Calculated properties

DFT-HSE06 gives a two-dimensional structure of BiSbSe₃ in R3m (1 ML) (remark: doubtful) a valence band maximum below the vacuum level of 6.0 eV.
DFT (LDA) gives a sheet of Bi4Sb2Te9 in C2/m (1 layer) a valence band maximum below the vacuum level of 5.4 eV.
HSE06@PBE gives the (11-20) surface of In2AlP3 in P3m1 (4.1 Å film) a valence band maximum below the vacuum level of 6.0 eV.
DFT-PBE predicts that the (010) surface of monoclinic ZrO2 in P21/c (10.5 Å film) has a valence band maximum below the vacuum level of 3.7 eV.
DFT-PBEsol predicts that the (1 0 0) surface plane of KAg₂AsO₄ in I4̄2m (d_slab = 14.7 Å) has a valence band maximum below the vacuum level of 5.2 eV.
DFT (LDA) gives the (0001) surface plane of hexagonal La₂O₃ in P3̄m1 (d_slab = 6.2 Å) a valence band maximum below the vacuum level of 6.0 eV.
DFT-r2SCAN gives the (101̄0) surface plane of AlN (d_slab = 8.1 Å) a valence band maximum below the vacuum level of 5.9 eV. Experiment gives AlN (P63mc) an ionisation energy of 9.5 eV (air-exposed epitaxial film, unchanged after sputter and anneal, synchrotron ARUPS).
DFT-PBEsol gives the (0001) surface of β-Ge3N4 in P63/m (6.2 Å film) a valence band maximum below the vacuum level of 6.3 eV.
DFT-PBE predicts that the (1 0 0) surface plane of GaNO₄ in I4̄ (d_slab = 4.5 Å) has a valence band maximum below the vacuum level of 7.5 eV.
rev-vdW-DF2 gives a two-dimensional structure of CrSiTe₃ in R3̄ (1 ML) a valence band maximum below the vacuum level of 5.1 eV.
HSE06@PBE predicts that the (11-20) surface of InAlPAs in P3m1 (6.2 Å film) has a valence band maximum below the vacuum level of 5.8 eV.
DFT-HSE06 predicts that the (010) surface of Si2P2S in Cmc21 (12.5 Å film) has a valence band maximum below the vacuum level of 6.0 eV.
DFT-r2SCAN predicts that a two-dimensional structure of gamma-GaSe (3-layer) (remark: doubtful) has a valence band maximum below the vacuum level of 5.5 eV. Measurements on GaSe (P-6m2) find an ionisation energy of 5.4 eV (ultraviolet photoemission in ultrahigh vacuum).
HSE06@PBE predicts that the (0001) surface of alpha-quartz BeF2 in P3121 (7.0 Å film) has a valence band maximum below the vacuum level of 11.6 eV.
PBE+D3 predicts that the (001) surface of alpha-MgH2 in P42/mnm (12.0 Å film) has a valence band maximum below the vacuum level of 5.2 eV.
DFT-PBEsol predicts that the (112̄0) surface plane of Li₃As in P6/mmm (d_slab = 6.8 Å) has a valence band maximum below the vacuum level of 4.0 eV.